First-principles data

- rock-salt CsF: GLLB-SC electron effective mass m* 0.44 m_e
- zinc-blende GaAs, -1.2% uniaxial strain along [110]: bond-order (force field) V/N 22.6 Å³/atom; vs experimental value: unstrained GaAs (F-43m): volume = 22.59 Å³/atom (diffraction)
- ilmenite-type KSbO3: DFT-PBEsol VRH shear modulus G 34.17 GPa, isotropic Young's modulus in the Voigt–Reuss–Hill (VRH) scheme 88.48 GPa, elastic stiffness constant C11 171.6 GPa, elastic stiffness constant C12 81.48 GPa, elastic stiffness constant C13 27.94 GPa
- Na2PtH4 in I4/mmm, +2% biaxial strain in the (001) plane: DFT (r2SCAN) V/N 13.2 Å³/atom; vs experimental value: unstrained Na2PtH4 (I4/mmm): volume = 13.49 Å³/atom (diffraction)
- VTa2C3 in P-3m1, on the lattice of ZrTa2C3: DFT-PBEsol electronic density of states near the Fermi level (within about 0.2 eV) 0.481 states/eV per atom
- InPd2Sb in P-6m2: PET-MAD-S 1.6 (machine-learned potential) bulk modulus B0 101 GPa
- D022 TiAl3, +1.6% uniaxial strain along [001], other dimensions held: DFT (LDA) minimum optical phonon frequency ω_min at the Γ point (imaginary modes negative) 194.2 cm⁻¹
- beta-Li3N in P63/mmc, +3% uniaxial strain along [1-100]: PET-MAD-S 1.6+D3(BJ) (machine-learned potential) strain energy 2.443 meV/atom, longitudinal stress in uniaxial tension (+) or compression (−) 3.047 GPa
- zinc-blende BP, -3% uniaxial strain along [111]: MACE-MPA-0 (machine-learned potential) V/N 11.4 Å³/atom; vs experimental value: unstrained BP (F-43m): volume = 11.77 Å³/atom (diffraction)
- CuAl5 in P4/mmm: DFT (r2SCAN) electronic density of states near the Fermi level (within about 0.2 eV) 0.377 states/eV per atom
- Ti2CuGa in P4/mmm, on the lattice of Ti2CuAl: DFT-PBE electronic density of states near the Fermi level (within about 0.2 eV) 0.954 states/eV per atom
- RhSe2 in P42/mnm: DFT-PBEsol V/N 20.1 Å³/atom; vs experimental value: RhSe2 (Pa-3): volume = 17.84 Å³/atom (diffraction)
- γ-MoC in P-6m2: rVV10 electronic density of states near the Fermi level (within about 0.4 eV) 0.220 states/eV per atom, orientationally averaged unscreened plasma frequency 4.226 eV, in-plane Drude plasma frequency 4.396 eV, c-axis Drude plasma frequency 3.862 eV, direction-averaged ρλ 16.46 10⁻¹⁶ Ω m², resistivity–mean free path product in the basal plane 15.41 10⁻¹⁶ Ω m²
- InAl2BN4 in P-42m, -1% uniaxial strain along [001]: DFT-PBEsol calculated VBM–CBM gap 1.95 eV
- Zr2Ag in I4/mmm: DFT-PBEsol ρph(300 K) in the ab plane 30.32 micro-ohm cm, ρph(300 K) along c 22.16 micro-ohm cm, electron-phonon coupling parameter 0.423, 300 K electron mean free path 6.026 nm
- tetragonal LaC2 in I4/mmm, +2.4% biaxial strain in the (001) plane: WC electronic density of states near the Fermi level (within about 0.2 eV) 0.341 states/eV per atom, ⟨vF⟩ 7.340 10⁵ m/s, strain energy 13.00 meV/atom, avg. in-plane stress (+ = tension) 4.862 GPa